Compound & Symmetry & System & observed & Method & Theoretical minimum direct band gap [eV] \\
\hline
MoSeTe & P63mc & sheet, 2 layers & - & HSE06@PBE & 1.423 \\
SnSi$_2$Ge$_3$ & P3m1, trigonal & (11$\bar{2}$0) face, 8.0 Å slab, dangling bonds saturated with H & - & HSE06 hybrid DFT & 1.750 \\
BaCP$_2$ & R$\bar{3}$m, rhombohedral & (10$\bar{1}$0) face, thickness t = 6.0 Å & - & DFT (PBEsol) & 0.452 \\
AlGaO$_3$ & R$\bar{3}$, rhombohedral & (0001) face, thickness t = 17.7 Å & AlGaO3 (alloy, R-3c): band gap = 6.45 eV (film, XPS energy-loss onset) & DFT (PBEsol) & 3.783 \\
lithium indium telluride (LiInTe$_2$) & P3m1, trigonal & (11$\bar{2}$0) face, thickness t = 4.6 Å & bulk LiInTe2 (chalcopyrite, I-42d): band gap = 1.46 eV & PBE+D3(BJ) & 2.184 \\
RbAuO2 & Cmcm & (100) surface, 7.1 Å film & - & HSE06@PBE & 2.938 \\
SnTe & R-3m & sheet, 2 layers & SnTe (ferroelectric distorted rock salt, 1 unit cell thick, Fm-3m): band gap = 1.5 eV (few layers, film, 0.63 nm, (001) face, 4.7 K, scanning tunneling spectroscopy) & DFT-LDA & 0.270 \\
TiSiC$_2$ & P6$_3$mc, hexagonal & - & - & HSE06 hybrid DFT & 2.032 \\
molybdenum sulfide selenide (MoSeS) & C2/m, monoclinic & - & - & PBE+D3(BJ) & 1.327 \\
Ge$_4$Si & C2/m, monoclinic & (100) face, 5.7 Å slab, dangling bonds saturated with H & Si0.2Ge0.8 (hexagonal (lonsdaleite, 2H) random alloy, P63/mmc): band gap = 0.57 eV (nanostructure, 4 K, photoluminescence) & HSE06@PBE & 2.469 \\
CdI2-type platinum diselenide & - & 2D sheet, 2L & - & PBE+D3(BJ) & 0.769 \\
PbSnSTe & Cm, monoclinic & - & - & HSE06 hybrid DFT & 0.707 \\